PBEsol run on AlPO4 (I-4), Ga_Al defect, 1-in-8 doping, with -1% equibiaxial strain parallel to (001) finished: a-axis length = 4.986 Å, lattice parameter c = 7.433 Å, mean distance between the dopant and its 4 nearest neighbours = 1.825 Å, change in cell volume per atom = -0.107 %
PBEsol run on Mg7Li (P-6m2) finished: a-axis length = 6.343 Å, lattice parameter c = 5.052 Å
PBE run on GeSi7 (C2/m) finished: a-axis length = 15.58 Å, lattice parameter b = 7.791 Å, lattice parameter c = 5.507 Å
PBE+D3(BJ) run on InGaSeTe (P3m1), As substituting for Te (site 2 of 4), 8.33% As finished: a-axis length = 4.052 Å, lattice parameter c = 32.97 Å, mean distance between the dopant and its 3 nearest neighbours = 2.447 Å, change in cell volume per atom = -1.458 %
r2SCAN run on epsilon-Hf3N2 finished: a-axis length = 3.209 Å, lattice parameter c = 23.31 Å, mass density = 13.50 g/cm3, mean nearest-neighbor separation = 2.268 Å, smallest interatomic separation = 2.248 Å; vs experiment: a = 3.206, c = 23.26 Å (ε, X-ray powder diffraction)
PBE+D3(BJ) run on Mo2S2SeTe (P3m1), P_S defect (site 2 of 2), sublattice concentration 1/8 finished: a-axis length = 3.274 Å, lattice parameter c = 12.50 Å, mean distance between the dopant and its 3 nearest neighbours = 2.421 Å, change in cell volume per atom = -0.662 %
PBE run on m-HfO2 finished: a-axis length = 5.161 Å, lattice parameter b = 5.212 Å, lattice parameter c = 5.352 Å; vs experiment: a = 5.116, b = 5.172, c = 5.295 Å (on the paper's own axes)
r2SCAN run on NaCl-type YbTe finished: a-axis length = 6.275 Å, mass density = 8.081 g/cm3, mean nearest-neighbor separation = 3.138 Å, smallest interatomic separation = 3.138 Å; vs experiment: a = 6.353 Å (NaCl type)
PBE+D3(BJ) run on WMo3S4Se4 (P3m1), Cr substituting for Mo (site 1 of 3), 1 in 9 (remark: doubtful) finished: a-axis length = 3.204 Å, lattice parameter c = 24.85 Å, mean distance between the dopant and its 6 nearest neighbours = 2.434 Å, change in cell volume per atom = -0.580 %
PBEsol run on W2MoGeSi5 (I4mm) finished: a-axis length = 3.218 Å, lattice parameter c = 23.65 Å
r2SCAN run on Na2CuTiS4 (P-6m2) finished: a-axis length = 4.048 Å, lattice parameter c = 11.71 Å
PBEsol run on InCu3O2 (R-3m), Hg_In defect, sublattice concentration 1/4 finished: a-axis length = 5.698 Å, lattice parameter c = 9.946 Å, mean distance between the dopant and its 2 nearest neighbours = 2.805 Å
PBEsol run on 2H-CuAlO2 (P63/mmc), -1% biaxial strain in the (0001) plane finished: a-axis length = 2.821 Å, lattice parameter c = 11.32 Å; vs experiment: unstrained CuAlO2 (P63/mmc): a = 2.863, c = 11.314 Å
PBEsol run on Ge7Si (C2/m), Sb_Ge defect (site 3 of 5), Sb doping level: 3.57% finished: a-axis length = 11.37 Å, lattice parameter b = 8.082 Å, lattice parameter c = 8.058 Å, mean distance between the dopant and its 4 nearest neighbours = 2.644 Å, change in cell volume per atom = 2.643 %
PBEsol run on CaHgOS (P63mc), Y_Ca defect, at a (0001) biaxial strain of +1.6% (ordered structure's axes), site fraction 1/8 finished: a-axis length = 3.895 Å, lattice parameter c = 12.04 Å, mean distance between the dopant and its 3 nearest neighbours = 2.202 Å, change in cell volume per atom = 0.289 %
LDA run on Ga6Al12P3SiAs14 (P31m) finished: a-axis length = 6.827 Å, lattice parameter c = 19.57 Å
PBE run on CsLiBr2 (P4/nmm) finished: a-axis length = 5.230 Å, lattice parameter c = 10.14 Å, mass density = 3.589 g/cm3, mean nearest-neighbor separation = 2.873 Å, ⟨d_NN⟩ for Br = 2.636 Å
PBE run on rutile MgF2 (P42/mnm) finished: a-axis length = 4.697 Å, lattice parameter c = 3.094 Å, mass density = 3.031 g/cm3, mean nearest-neighbor separation = 2.016 Å, avg. distance from Mg to its 6 NNs = 2.021 Å; vs experiment: a = 4.65, c = 3.07 Å (C4 (rutile) type), density = 3.177 g/cm³ (tetragonal, single crystal, 298 K)
r2SCAN run on InGaSc2N4 (P3m1) finished: a-axis length = 3.463 Å, lattice parameter c = 10.72 Å
PBEsol run on Ga3Te4 (I41/amd) finished: a-axis length = 8.222 Å, lattice parameter c = 11.66 Å
PBEsol run on Ba2HfZrO6 (P4/mmm), N_O defect (next to 1 Hf and 1 Zr), N doping level: 8.33% finished: a-axis length = 4.169 Å, lattice parameter c = 8.443 Å, mean distance between the dopant and its 2 nearest neighbours = 2.149 Å, change in cell volume per atom = 0.996 %
PBE run on Mg6AgIn (P4/mmm), Au_Mg defect (next to 4 In and 8 Mg), sublattice concentration 1/24 finished: a-axis length = 4.491 Å, lattice parameter c = 8.426 Å, mean distance between the dopant and its 12 nearest neighbours = 3.099 Å, change in cell volume per atom = -1.479 %
PBE run on CaMnSi (P4/nmm), Ga substituting for Si, 1 in 8 finished: a-axis length = 3.959 Å, lattice parameter c = 7.715 Å, mean distance between the dopant and its 4 nearest neighbours = 2.507 Å, change in cell volume per atom = 0.915 %
LDA run on TiSiO4 (P-6m2) finished: a-axis length = 5.553 Å, lattice parameter c = 9.014 Å
r2SCAN run on Hf2TiCN2 (P3m1), Cl_C defect, sublattice concentration 1/4 finished: a-axis length = 3.212 Å, lattice parameter c = 7.778 Å, mean distance between the dopant and its 6 nearest neighbours = 2.457 Å, change in cell volume per atom = 3.479 %
PBEsol run on cubic Laves phase TiCo2, Pd_Co defect, sublattice concentration 1/16 finished: a-axis length = 6.600 Å, mean distance between the dopant and its 6 nearest neighbours = 2.418 Å, change in cell volume per atom = 2.162 %
PBEsol run on AuCuSn2 (P-6m2), Pb_Sn defect (next to 6 Au), sublattice concentration 1/16 finished: a-axis length = 4.236 Å, lattice parameter c = 10.56 Å, mean distance between the dopant and its 6 nearest neighbours = 2.916 Å, change in cell volume per atom = 0.629 %
PBEsol run on PdSe2 (Pa-3), Au_Pd defect, sublattice concentration 1/8 finished: a-axis length = 6.187 Å, mean distance between the dopant and its 6 nearest neighbours = 2.680 Å, change in cell volume per atom = 1.683 %
PBE run on half-Heusler YPtSb finished: a-axis length = 6.614 Å; vs experiment: a = 6.532 Å (powder)
PBEsol run on CdMnTe2 (Cm) finished: a-axis length = 7.693 Å, lattice parameter b = 4.509 Å, lattice parameter c = 7.733 Å
PBE run on alpha-CsCl (Pm-3m) finished: a-axis length = 4.201 Å; vs experiment: a = 4.121 Å (CsCl type, 298 K, X-ray diffraction)
PBEsol run on SnGeO4 (P-421m) finished: a-axis length = 4.600 Å, lattice parameter c = 6.111 Å, mass density = 6.559 g/cm3, mean nearest-neighbor separation = 1.927 Å, smallest interatomic separation = 1.903 Å